Computed values

| Formula | Symmetry | System | Functional | Remark | Top optical phonon [cm⁻¹] | measured |
|---|---|---|---|---|---|---|
| zinc-blende GaSb | - | +0.8% biaxial strain in the (110) plane | PBE+D4 | doubtful: the pseudopotential, basis or grid may have caused an error; without LO-TO splitting | 224 | unstrained GaSb (zinc blende, F-43m): highest zone-centre phonon 225.6 cm⁻¹ (Raman scattering) |
| SiC2 | P-3m1 | +1% biaxial strain in the (0001) plane | Tersoff (force field) | without LO-TO splitting | 2624 | - |
| TaLiS2 | P63/mmc | - | DFT (PBE) | without LO-TO splitting | 610 | - |
| B3 ZnO | - | - | optB88-vdW+U | without LO-TO splitting | 397 | ZnO (P63mc): highest zone-centre phonon 552 cm⁻¹ (the silent B1 mode, at 10 K, by inelastic neutron scattering, on a single crystal) |
| ZnGeN2 | P-6m2 | - | rVV10 | without LO-TO splitting | 613 | ZnGeN2 (Pna21): highest zone-centre phonon 785.9 cm⁻¹ (single crystal, polarized micro-Raman) |
| MgO | F-43m | - | PET-MAD-S 1.6 (machine-learned potential) | without LO-TO splitting | 512 | MgO (rocksalt, Fm-3m): highest zone-centre phonon 396 cm⁻¹ (single crystal, 300 K, infrared spectroscopic ellipsometry) |
| 1T-TiSe2 | - | -2.4% biaxial strain in the (0001) plane | DFT (LDA) | without LO-TO splitting | 328 | - |
| rutile GeO2 | P42/mnm | - | DFT (PBE) | without LO-TO splitting | 786 | highest zone-centre phonon 873 cm⁻¹ (rutile-type, 300 K, micro-Raman spectroscopy) |